Within r²SCAN, argyrodite Ag8GeS6 is found to have a volume per atom of 20 Å^3/atom. When it is measured, the volume is 19.99 Å³/atom (diffraction).
SbF3 (Ama2) was studied in r2SCAN+D3, where its volume per atom equals 16 Å^3/atom. Measurements on it find a volume of 16.76 Å³/atom (diffraction).
Within rev-vdW-DF2, LaPdBi (F-43m) is found to have a volume per atom of 27 Å^3/atom.
L12-ordered Fe3Pt was studied in optB86b-vdW, where its volume per atom equals 13 Å^3/atom. Measurements on Fe3Pt (Pm-3m) find a volume of 12.97 Å³/atom (diffraction).
Within PBEsol, alpha-TeO2 (P41212) is found to have a volume per atom of 15 Å^3/atom. In the lab, TeO2 (P41212) shows a volume of 14.66 Å³/atom (diffraction).
Within r2SCAN+rVV10, Li2In2GeSe6 (Cc) is found to have a volume per atom of 26 Å^3/atom. Experimentally, it has a volume of 25.68 Å³/atom (296 K, diffraction).
ScSI (Pmmn) was studied in PBE+D3, where its volume per atom equals 29 Å^3/atom.
BaTi5O11 (P21/c) was studied in BLYP, where its volume per atom equals 13 Å^3/atom. Experimentally, BaTi5O11 (P21/c) has a volume of 11.77 Å³/atom (diffraction).
Cs2Ba3(P2O7)2 (P212121) was studied in revPBE, where its volume per atom equals 19 Å^3/atom. Measurements on it find a volume of 17.60 Å³/atom (296 K, diffraction).
BaPd(IO3)4 (P1) was studied in optB88-vdW, where its volume per atom equals 16 Å^3/atom. In the lab, it shows a volume of 16.60 Å³/atom (293 K, diffraction).
Cs2AgF4 (Cmce) was studied in revPBE+D3, where its volume per atom equals 23 Å^3/atom. In experiments on Cs2AgF4 (I4/mmm), the volume is 21.27 Å³/atom (diffraction).
Within r²SCAN, CsCl-type RuGa is found to have a volume per atom of 13 Å^3/atom. In experiments on RuGa (Pm-3m), the volume is 13.64 Å³/atom (diffraction).